crystal	space group	system	method	remark	result	measured
Bi1 Cu6 Ga1	No. 187	(0001) biaxial strain, ε = +1%	DFT (PBE)	-	volume 14.8 Å³ per atom	-
CuPt-ordered Ga₂PAs	-	ε = +3% along [0001], all other strain components zero	GFN1-xTB (tight binding)	-	energy relative to the unstrained cell 7.484 meV/atom; uniaxial stress, positive in tension 3.344 GPa	-
Al1 As3 P2 Sb4	No. 119	-	AM05	doubtful: it includes the strain energy of another functional's geometry	formation energy 0.25 eV per atom	-
Ga1 In1 N1 Sb1	No. 25	-	PBE+D3(BJ)	without LO-TO splitting	highest zone-center phonon 530 cm⁻¹	-
γ-magnesium silver antimonide	-	ε_biax = +2.4% in the (001) plane, all other strains zero	DFT (PBE)	-	calculated band gap 0.00 eV	unstrained MgAgSb (I-4c2): band gap = 0.16 eV (estimate from experiment)
Hf2 O8 Ti1 Zr1	No. 115	-	r²SCAN+rVV10	-	calculated smallest direct gap 2.760 eV	-
Sc4Te3Se3	-	sheet	DFT (PBE)	-	formation energy -1.40 eV per atom	-
Au1 Cr1 Te2	No. 164	(112̄0) biaxial strain, ε = -2%	DFT (PBE)	-	lattice constant a 4.287 Å; lattice constant c 5.783 Å; density 8.896 g/cm³; mean distance to the nearest neighbour 2.801 Å; shortest distance from Te to its first shell of neighbours 2.770 Å; longest distance from Te to its first shell of neighbours 3.001 Å	-
TiO2(B)	C2/m	-	r2SCAN meta-GGA	-	formation energy -3.37 eV per atom	TiO2 (orthorhombic): formation enthalpy = -912 kJ/mol (293 K)
CsSnClI2	P4/mmm	at 4 GPa	MACE-MPA-0 (machine-learned potential)	-	volume 38.0 Å³ per atom	-
4H-silicon carbide	No. 186	uniaxial strain ε = +2.4% along [11̄00]	DFT (PBEsol)	-	static dielectric constant 10.8	unstrained SiC (4H, P63mc): static permittivity = 10.2
L12 MnPt₃	No. 221	-	SevenNet-0 (machine-learned potential)	-	longitudinal speed of sound in a polycrystal 3.999 km/s; transverse speed of sound in a polycrystal 1.562 km/s; elastic Debye temperature 212.7 K	-
Bi1 La2 Pd2	No. 127	-	PET-MAD-S 1.6 (machine-learned potential)	-	bulk modulus 63 GPa	-
Ag1 Fe2 In1 Te4	No. 121	(001) biaxial strain, ε = +0.75%	DFT (PBEsol)	-	calculated band gap 0.00 eV	-
RbAu3Se2	P-3m1	+1.5% uniaxial strain along [0001]	HSE06@PBE	-	calculated smallest direct gap 2.587 eV	-
Al1 N4 Sc3	No. 47	-	DFT (PBEsol)	-	lattice constant a 3.088 Å; lattice constant b 4.417 Å; lattice constant c 6.165 Å; density 4.302 g/cm³; mean distance to the nearest neighbour 2.155 Å	-